Simulation summary

Crystal & Symmetry & Case & Functional & Result & observed \\
\hline
ordered Sn$_{0.5}$GeSi$_{1.5}$N$_{4}$ & R3m & neutral vacant Si site, 28 atoms per supercell, pure elements as reference & PBEsol & defect formation energy 9.77 eV & - \\
beta-TaRu & - & - & r2SCAN & volume 15.8 Å³/atom & volume 16.19 Å³/atom (diffraction) \\
ZrTiAs2 & R3m & neutral As-on-Zr antisite, 28-atom cell, from the pure elements & r2SCAN & defect formation energy 3.47 eV & - \\
Sr2Rh5Ge4 & Fmmm & Sn substituting for Ge, 1 in 12 & PBEsol & substitution energy 0.30 eV & - \\